Computed values

- TiTa₂NbCo₈ (No. 160), under uniaxial strain of -1.6% in the [0001] direction: DFT-PBEsol average DOS within approximately ±0.4 eV of the Fermi level 1.401 states/eV per atom, spin polarization around the Fermi energy -5.09 %, max. atomic spin moment ms 0.245 μB, ΔE vs. the undeformed cell 3.915 meV per atom, stress along the uniaxial loading direction (positive for tension) -6.437 GPa
- GaGe (No. 119), keeping the SnGe lattice: DFT-PBEsol average DOS within approximately ±0.2 eV of the Fermi level 0.579 states/eV per atom
- 1T-PdTe₂, under 3 GPa: DFT (LDA) (remark: doubtful) average Fermi velocity 6.604 10⁵ m/s
- InCr₂Fe₃O₉ (No. 63): DFT-r2SCAN max. atomic spin moment ms 4.000 μB
- α-Fe: DFT-r2SCAN bulk modulus 183 GPa [observed: bulk modulus 168 GPa]
- In₂Te₃ (No. 12): PBE+D3(BJ) volume 30.8 Å³/atom [observed: In2Te3 (F-43m): volume 35.18 Å³/atom (diffraction)]
- ordered W₀.₇₅Mo₀.₂₅ (No. 166), (0001) biaxial strain, ε = +1%: MACE-MPA-0 (machine-learned potential) volume 16.1 Å³/atom
- NaGaSi2O6 (C2/c), +0.75% uniaxial strain along [100]: GLLB-SC calculated direct gap Eg,dir 7.151 eV
- Rb2GeSe3 (C2/m), -1.6% uniaxial strain along [001]: PBE0@PBE calculated energy band gap 3.12 eV
- PbMnTi₂O₆ (No. 123): MACE-MPA-0 (machine-learned potential) (remark: without LO-TO splitting) highest Γ-point phonon frequency 749 cm^-1
- Ni₂PCl (No. 115), (001) biaxial strain, ε = +3%: MACE-MPA-0 (machine-learned potential) ΔE vs. the undeformed cell 6.782 meV per atom, average of the two in-plane principal stresses (tension taken as positive) 2.198 GPa
- In₂AlAs₃ (No. 119): DFT-PBE G_VRH 29.24 GPa, modulus of elasticity (Hill average) 74.25 GPa, elastic constant C11 99.54 GPa, elastic constant C12 22.10 GPa, elastic constant C13 40.24 GPa, elastic constant C33 78.96 GPa